Computed values

Q: What does r²SCAN+U give for ZnNiO$_{2}$ (space group R$\bar{3}$m)?
A: The V/N is 9.4 Å^3/atom.

Task: estimate the r²SCAN+rVV10 result for K$_{2}$LiSbS$_{4}$ (space group I$\bar{4}$2m).
Answer: V/N 24.4 Å^3/atom

Q: What does r²SCAN+rVV10 give for Ba$_{2}$BiUS$_{6}$ (space group C2/m)?
A: The V/N is 27.9 Å^3/atom.

Q: What does r²SCAN give for Li$_{3}$Pa$_{2}$ZrSe$_{6}$ (space group C2/m)?
A: The V/N is 22.4 Å^3/atom.

Task: estimate the r²SCAN result for K$_{3}$NaRh$_{2}$O$_{6}$ (space group C2/m).
Answer: V/N 13.0 Å^3/atom

Q: What does r²SCAN give for BaSn (space group Cmcm)?
A: The V/N is 40.0 Å^3/atom.
Experiment gives BaSn (Cmcm) a volume of 38.53 Å³/atom (diffraction).

Task: estimate the r²SCAN+rVV10 result for AgTe$_{3}$ (space group I4/mmm).
Answer: V/N 28.3 Å^3/atom
As measured, AgTe3 (R3m) has a volume of 28.44 Å³/atom (diffraction).

Q: What does r²SCAN give for Tl$_{2}$CrZr$_{2}$S$_{6}$ (space group C2/m)?
A: The V/N is 24.5 Å^3/atom.